Crystal	Space group	Case	Functional	Remark	Result	observed
orthorhombic RbSbTeO6	Imma, no. 74	-	HSE06	-	lattice thermal conductivity in its best direction at 300 K by the Boltzmann equation in HSE06 4.07 W/(m K)	-
MnPa4O10	I4/m	-	r2SCAN+U	-	free path beyond which half of the heat is carried at 300 K by the Boltzmann equation in r2SCAN+U 4.4 nm; share of the heat-carrying phonons' scattering that is by four-phonon collisions at 300 K by the Boltzmann equation in r2SCAN+U 11.0 %	-
cubic Zr-Ru-Ga compound Zr6Ru7Ga16	Fm-3m, no. 225	-	r²SCAN	-	computed band gap 0.00 eV	-
rhombohedral BiFeO3	-	-	r2SCAN+U	-	highest vibration at Γ, without the longitudinal shift 654 cm⁻¹	highest zone-centre phonon = 525 cm⁻¹ (rhombohedral R3c, bulk sample, E mode, Raman spectroscopy)
cubic Zr-Zn-Sn compound Zr6ZnSn	Pm-3, no. 200	-	anisotropic Eliashberg theory in r2SCAN	-	superconducting temperature by anisotropic Eliashberg theory in r2SCAN 4.2 K	-
monoclinic Zr8C2N3	C2/m, no. 12	-	r²SCAN	-	net moment 0.00 μB per atom	-
tetragonal AgInS2	-	-	DD-r2SCANH with spin-orbit coupling	-	computed band gap 1.74 eV	band gap = 1.87 eV (300 K)
rhombohedral Na4ZnP2 (sodium zinc phosphide)	R-3m, no. 166	-	r2SCAN+rVV10	-	shear modulus 14 GPa; Young's modulus 36 GPa	-
tetragonal MgAl2SiN4	I-42m, no. 121	temperature: 300	Boltzmann equation in the hybrid HSE06	-	mean lattice thermal conductivity at 300 K by the Boltzmann equation in HSE06 121.50 W/(m K); lattice thermal conductivity in its worst direction at 300 K by the Boltzmann equation in HSE06 116.19 W/(m K); ratio of the best direction's lattice thermal conductivity to the worst's at 300 K by the Boltzmann equation in HSE06 1.07; mean width of the phonons, as a share of their frequency, at 300 K by the Boltzmann equation in HSE06 0.23 %; share of the lattice thermal conductivity that is tunnelling between modes at 300 K by the Boltzmann equation in HSE06 0.15 %	-
tetragonal MgCdSi2P4	I-4, no. 82	-	PBEsol, with HSE06's band energies	-	acoustic phonons' share of the holes' resistance, to the nearest 5% 10 %; momentum relaxation time of holes 59 fs; hole mobility along c, where the crystal is tetragonal, trigonal or hexagonal 230 cm²/(V s); hole mobility from full matrix elements, along the best axis 230 cm²/(V s); size of the Seebeck coefficient with 10¹⁸ holes per cm³, by that model 380 μV/K; holes' density-of-states mass on HSE06's bands 0.57 mₑ	-
Tm2Te3	Fddd	-	r2SCAN+rVV10	-	bulk modulus 39 GPa	-
tetragonal Ba4Bi2O (barium bismuth oxide)	I4mm, no. 107	(101)-oriented surface	r²SCAN	-	surface energy 0.52 J/m²	-
tetragonal Er-Ni-Sn compound Er2Ni2Sn	P4/mbm, no. 127	-	r²SCAN	-	shear modulus 41 GPa; Young's modulus 107 GPa	-
rhombohedral Bi2Sb2S3	R-3m, no. 166	-	HSE06+D3	-	volume 25.9 Å³ per atom	-
CdBeTe2	I-42d	-	r²SCAN	-	lattice thermal conductivity along a at 300 K by the Boltzmann equation in r2SCAN 6.74 W/(m K); lattice thermal conductivity along b at 300 K by the Boltzmann equation in r2SCAN 6.74 W/(m K); lattice thermal conductivity along c at 300 K by the Boltzmann equation in r2SCAN 5.84 W/(m K); free path beyond which half of the heat is carried at 300 K by the Boltzmann equation in r2SCAN 154.2 nm; mean lattice thermal conductivity with one isotope of each element at 300 K by the Boltzmann equation in r2SCAN 6.62 W/(m K); share of the heat-carrying phonons' scattering that is by four-phonon collisions at 300 K by the Boltzmann equation in r2SCAN 12.0 %	-
hexagonal Y-Ga compound YGa3	P63/mmc, no. 194	-	r²SCAN	-	highest vibration at Γ, without the longitudinal shift 216 cm⁻¹; lowest optical vibration 94 cm⁻¹; frequency of Y in step with its own copies 142.8 cm⁻¹	-
monoclinic CaZn2Se3 (calcium zinc selenide)	Cc, no. 9	-	DD-RSH-CAM with spin-orbit coupling	-	computed excess of the least direct gap over the band gap by DD-RSH-CAM 0.00 eV	-
monoclinic K2Cr3Te6 (potassium chromium telluride)	C2/m, no. 12	-	r2SCAN+rVV10	-	computed band gap 0.00 eV	-
rhombohedral YAlCO	R-3m, no. 166	-	HSE06	-	computed band gap 1.27 eV	-
tetragonal V2O5 (vanadium oxide)	P4/n, no. 85	-	r²SCAN	without LO-TO splitting	top optical phonon 1032 cm⁻¹	V2O5 (layered V2O5 (PDF 41-1426), Pmmn): highest zone-centre phonon = 996 cm⁻¹ (powder, operando Raman spectroscopy)
tetragonal ZrTiN (zirconium titanium nitride)	I41md, no. 109	-	r2SCAN, Reuss's bound at 300 K	-	Reuss bulk modulus at 300 K by r2SCAN 167.3 GPa	-
monoclinic Li4MnSn2Se7 (lithium manganese tin selenide)	Cc, no. 9	-	r²SCAN	-	volume 25.6 Å³ per atom	-
A15 V3Sb	Pm-3n, no. 223	(210)-oriented surface	r²SCAN	-	work function 4.21 eV	-
rhombohedral Cd4ZnS5 (cadmium zinc sulfide)	R3m, no. 160	-	HSE06	-	energy of formation -0.79 eV per atom	-